At the MACE-MPA-0 (machine-learned potential) level, Ag<sub>2</sub>CuIn (P4/mmm, #123) shows a bulk modulus B<sub>0</sub> of 80 GPa. At the DFT-LDA level, Mg<sub>3</sub>P<sub>2</sub> (Pn-3m, #224) shows a cell volume per atom of 21.3 Å³/atom. As measured, Mg3P2 (Pn-3m) has a volume of 20.75 Å³/atom (diffraction). According to r2SCAN meta-GGA, ordered W<sub>0.5</sub>Mo<sub>0.5</sub>Te<sub>2</sub> (P-6m2, #187) ((0001) in-plane biaxial strain of +3%) has a calculated band gap of 0.53 eV. According to DFT (PBE), In<sub>2</sub>Al<sub>5</sub>BN<sub>8</sub> (P3m1, #156) has a unit-cell parameter a of 3.178 Å, a c-axis lattice parameter of 20.75 Å, a ρ of 4.459 g/cc and a ⟨d<sub>NN</sub>⟩ of 1.863 Å. According to DFT (PBE), GaInBN3 (P3m1) has a directionally averaged hole effective mass (harmonic mean) of 0.353 mₑ. According to HSE06 hybrid DFT, Cs<sub>2</sub>ScAgCl<sub>6</sub> (P4/mmm, #123) (P4/mmm configuration, 33% heteroatomic pairs) (remark: doubtful: it includes the strain energy of another functional's geometry) has an energy relative to the ordered Fm-3m structure of 73.11 meV atom⁻¹. At the MACE-MPA-0 (machine-learned potential) level, ordered Hf<sub>0.5</sub>Zr<sub>0.5</sub>O<sub>2</sub> (P-4m2, #115) shows a frequency of the lowest Γ-point optical mode (negative values denote imaginary frequencies) of 38.73 cm-1. According to HSE06 hybrid DFT, MnGa2S4 (I-4) (spins ferromagnetic) has a largest on-site spin moment of 4.401 μB. At the SevenNet-l3i5 (machine-learned potential) level, RhCoAl<sub>2</sub> (P4/mmm, #123) shows a heat of formation of -0.86 eV per atom. According to PBE+D3(BJ), ZrPtSe<sub>4</sub> (P2/m, #10) has a bulk modulus B<sub>0</sub> of 41 GPa. At the DFT (PBEsol) level, NiCu (Cmmm, #65) shows a heat of formation of 0.06 eV per atom. At the rev-vdW-DF2 level, Sn<sub>2</sub>OF<sub>2</sub> (C2/m, #12) (+1% biaxial (001) strain at constant perpendicular cell length) (remark: doubtful: the k-points may have missed a band edge, or a crossing of bands) shows a calculated band gap of 2.57 eV. At the HSE06 hybrid DFT level, NiPS<sub>3</sub> (C2/m, #12) (+1% biaxial (001) strain at constant perpendicular cell length) shows a calculated min. direct gap of 2.986 eV and a largest on-site spin moment of 1.509 μB. As measured, NiPS3 (C2/m) has an optical gap of 1.8 eV (roughly, the onset of absorption above weak d–d peaks, between 10 and 400 K, by spectroscopic ellipsometry, on a single crystal). As measured, unstrained NiPS3 (monoclinic layered honeycomb, C2/m) has an ordered moment of 1.05 μB (for Ni, quoted from earlier experiment). According to r2SCAN meta-GGA, RuMoSi<sub>4</sub> (P4/mmm, #123) has a D(E) averaged from about 0.2 eV below to about 0.2 eV above E<sub>F</sub> of 0.296 states/eV per atom. According to PET-OMat-S (machine-learned potential), Co<sub>3</sub>Ir (P4/mmm, #123) has a heat of formation of 0.06 eV per atom. At the DFT (PBEsol) level, Ca3MnO4 (C2/m) (+0.5% biaxial strain in the (010) plane) shows a total magnetic moment per atom of 0.62 μB per atom. According to r2SCAN+D4, orthorhombic SiS2 (Ibam) has a static ε<sub>r</sub> of 5.0. According to r2SCAN+D3(BJ), CdHgTe2 (P3m1) has a C<sub>33</sub> of 73.24 GPa, a C<sub>44</sub> of 11.06 GPa, a Poisson's ratio from the Hill-averaged bulk and shear moduli of 0.356, a longitudinal acoustic velocity (polycrystalline average) of 2.974 km s⁻¹, a v<sub>t</sub> (polycrystal) of 1.406 km s⁻¹ and a Debye temperature Θ<sub>D</sub> from the average sound velocity of 144.4 K. According to CHGNet 0.3.0 (machine-learned potential), ordered SnS<sub>0.2</sub>Se<sub>0.2</sub>Te<sub>0.6</sub> (I4mm, #107) ((110) in-plane biaxial strain of +3%) has an E<sub>strain</sub> of 3.327 meV atom⁻¹ and a ⟨σ<sub>∥</sub>⟩ (tension positive) of 0.412 GPa. At the PBE+D3 level, NaAgClBr (R3m, #160) ((0001) in-plane biaxial strain of +1%) shows an E<sub>strain</sub> of 0.516 meV atom⁻¹ and a ⟨σ<sub>∥</sub>⟩ (tension positive) of 0.346 GPa. According to PET-OMAD-S (machine-learned potential), SrHfO3 (Amm2) has a cell volume per atom of 13.8 Å³/atom. At the r2SCAN meta-GGA level, rock-salt HfC (Fm-3m, #225) (remark: without LO-TO splitting) shows a highest phonon wavenumber at q = 0 (without LO–TO splitting) of 421 cm-1. According to rev-vdW-DF2, SnZnTe<sub>2</sub> (P4mm, #99) has a ρ of 5.934 g/cc, a ⟨d<sub>NN</sub>⟩ of 2.839 Å, a unit-cell parameter a of 5.456 Å, a c-axis lattice parameter of 4.129 Å and a Te-site bond length averaged over the 2 nearest neighbours of 2.731 Å. At the DFT (PBE) level, WMnS<sub>2</sub>Se<sub>2</sub> (P3m1, #156) shows a total magnetic moment per atom of 0.21 μB per atom.